First-principles data

## TiGeO4 [Cmmm], +0.75% uniaxial strain along [001]
PBEsol results
volume: 10.0 Å³ per atom

## YAuS2 [P2/m]
WC results
calculated smallest direct gap: 0.843 eV

## ZrIr2Pt [P4/mmm]
BEEF-vdW results
formation energy: -0.82 eV per atom

## TaVMoS6 [P3m1]
r2SCAN+D3(BJ) results
remark: doubtful
bulk modulus: 55 GPa

## Cu3BiTe4 [I4/mmm]
HSE06 results
remark: without LO-TO splitting
highest zone-center phonon frequency: 165 cm⁻¹

## YCuSnSe2S [Cc], (100) biaxial strain, ε = +1.2%
PBEsol results
remark: doubtful
static dielectric constant: 37.7

## Al3BP4 [P-4m2]
r2SCAN results
shear modulus (Hill average): 61.61 GPa
Young's modulus (Hill average): 153.8 GPa
elastic constant C11: 187.6 GPa
elastic constant C12: 35.72 GPa
elastic constant C13: 71.29 GPa

## Be2SnZn2S5 [Imm2]
PBEsol results
remark: without LO-TO splitting
highest zone-center phonon frequency: 594 cm⁻¹

## ordered Ba0.5Ca0.5O [P4/mmm]
HSE06 results
calculated band gap: 3.38 eV

## La2SeO5 [Aem2], at a pressure of 8 GPa
r2SCAN results
lowest optical phonon at the zone centre (negative if imaginary): 57.23 cm⁻¹
mean electronic relative permittivity: 3.980
long-wavelength refractive index (mean over directions): 1.995

## ordered Cs0.5Na0.5MgAs0.75P0.25 [I4mm], at a pressure of 2 GPa
PBEsol results
remark: without LO-TO splitting
highest zone-center phonon frequency: 359 cm⁻¹

## CsKCd2SPo2 [Cm]
TM results
remark: doubtful: it includes the strain energy of another functional's geometry
formation energy: -0.71 eV per atom

## Ba2La4S7O [R3m]
HSE06 results
calculated band gap: 3.45 eV

## FeCo [Amm2]
MACE-MPA-0 (machine-learned potential) results
highest zone-centre vibration of the computed cell: 214.4 cm⁻¹
energy of mixing from Co and Fe in the P63/mmc structure: 1.286 meV/atom

## Nb2Pt [I4/mcm], -0.8% biaxial strain in the (001) plane
r2SCAN results
remark: without LO-TO splitting
highest zone-center phonon frequency: 262 cm⁻¹

## ordered In0.25Al0.75P0.75Sb0.25 [R3m]
PBEsol results
bulk modulus: 71 GPa

## MnReIr10 [C2/m]
HSE06 results
calculated band gap: 0.00 eV

## half-Heusler HfPdSn [F-43m], at a pressure of 1.5 GPa
BEEF-vdW results
calculated smallest direct gap: 1.228 eV

## MnS (manganese sulfide) [Cmc21]
PBEsol results
volume: 19.3 Å³ per atom
expt.: MnS (F-43m): volume = 21.95 Å³/atom (diffraction)

## CaCuP [P63/mmc]
HSE06 results
remark: without LO-TO splitting
highest zone-center phonon frequency: 293 cm⁻¹

## ordered CaIn1.5Ga0.5Te4 [Pm], (010) biaxial strain, ε = +3.6%
HSE06 results
lowest optical phonon at the zone centre (negative if imaginary): 21.49 cm⁻¹

## ZrTeS4 [C2/m]
OFR2 results
calculated band gap: 1.02 eV

## Mg2CdZnS4 [Amm2]
PET-OMAD-S+D3(BJ) (machine-learned potential) results
volume: 21.6 Å³ per atom

## GaAl4N2As3 [R3m], -0.75% biaxial strain in the (0001) plane
HSE06 results
density of states within about 0.2 eV of the Fermi level: 0.030 states/eV per atom
energy relative to the unstrained cell: 1.230 meV/atom
mean in-plane stress, positive in tension: -1.520 GPa

## MnAu5 [P-62m], +4.5% shear strain between [0001] and [1-100]
HSE06 results
density of states within about 0.2 eV of the Fermi level: 0.261 states/eV per atom
spin polarisation near the Fermi level: -11.99 %
largest spin moment on one atom: 4.613 μB
energy relative to the unstrained cell: 2.203 meV/atom
shear stress: 0.934 GPa

## Pt2Cu5Ni [I4/mmm], (100) biaxial strain, ε = +2%
r2SCAN+SOC results
remark: doubtful: the average over energy may be far from the value at the Fermi level itself, and can even change the other way
density of states within about 0.2 eV of the Fermi level: 0.683 states/eV per atom

## 27R-silicon carbide
HSE06 results
calculated smallest direct gap: 4.205 eV
expt.: SiC (cubic, F-43m): smallest direct gap = 6.0 eV (300 K)

## ZrTaNbSi6 [P2]
BLYP results
formation energy: -0.20 eV per atom

## PdCu3 [Pmm2]
PBEsol results
volume: 12.3 Å³ per atom
expt.: PdCu3 (P4/mmm): volume = 12.50 Å³/atom (diffraction)

## SnGe4C [P3m1]
LDA results
remark: without LO-TO splitting
highest zone-center phonon frequency: 631 cm⁻¹

## PbB2Se4 [I422]
WC results
volume: 21.5 Å³ per atom

## ScTiO [P4/nmm]
HSE06 results
density of states within about 0.2 eV of the Fermi level: 0.522 states/eV per atom
shear modulus (Hill average): 84.04 GPa
Young's modulus (Hill average): 214.7 GPa
elastic constant C11: 267.5 GPa
elastic constant C12: 82.11 GPa
elastic constant C13: 135.4 GPa